DFT results

Formula  Symmetry  System  Theory  Remark  Volume [Å³/atom]  measured
ordered SnS0.25Se0.25Te0.5  Pm, no. 6  -  r²SCAN+rVV10  -  29  -
inverse Heusler Mn2CoGe  -  uniaxially strained by +0.5% along [001]  PBEsol  doubtful  11  -
Ge2SnN4  Pm, no. 6  -  PET-OMat-S (machine-learned potential)  -  14  -
Ni3Fe  Pmmn  +3% biaxial strain in the (001) plane  PBE  -  11  unstrained Ni3Fe (Pm-3m): volume = 11.14 Å³/atom (diffraction)